r2SCAN meta-GGA run on HfTiIn (space group P4/nmm) (remark: without LO-TO splitting) finished: highest optical phonon frequency at Γ = 196 cm^-1
r2SCAN meta-GGA run on Cu4AlGaS6 (space group Cm), -1.2% biaxial strain in the (001) plane finished: cell volume per atom = 17.9 Å³/atom
mTASK run on LaInO3 (space group P63/mmc), -1.2% biaxial strain in the (0001) plane finished: theoretical min. direct gap = 4.147 eV
r2SCAN+D3(BJ) run on monoclinic Ti₃Se₂S₄ (space group C2/m), under 4 GPa pressure finished: cell volume per atom = 18.4 Å³/atom
DD-r2SCANH+SOC run on monoclinic gallium orthoniobate (space group C2/m), +4.5% biaxial strain in (010), no Poisson relaxation finished: theoretical min. direct gap = 6.428 eV
TPSS run on tetragonal YGaOSe₂ (space group P4/nmm) finished: conduction-band effective mass = 0.83 m0
DFT (PBEsol) run on CuAlSiO4 (space group Imma) (remark: without LO-TO splitting) finished: highest optical phonon frequency at Γ = 856 cm^-1
N12 run on monoclinic Cu₂Ga₂STe₃ (space group C2), +2% isotropic strain within the (001) plane finished: theoretical band gap Eg = 0.45 eV
DFT (PBEsol) run on orthorhombic V₅Al (space group Cmmm) finished: cell volume per atom = 13.3 Å³/atom
HSE06 hybrid DFT run on rhombohedral strontium zirconium trioxide (space group R-3) finished: cell volume per atom = 14.9 Å³/atom; vs lab value: SrZrO3 (Pnma): volume 13.79 Å³/atom (diffraction)
r2SCAN meta-GGA run on Sr3Hf2TiPt6 (space group Cmmm) finished: crystal density = 12.18 g cm⁻³, average nearest-neighbor distance = 2.865 Å, lattice constant a = 4.735 Å, b-axis lattice constant = 14.20 Å, lattice constant c = 7.455 Å, mean separation ⟨d⟩ between hafnium and its 8 closest neighbors = 2.784 Å
HSE06 hybrid DFT run on trigonal MgCdSnS₃ (space group P3m1), +1% isotropic strain within the (11-20) plane finished: (11-20) out-of-plane strain = -0.854 %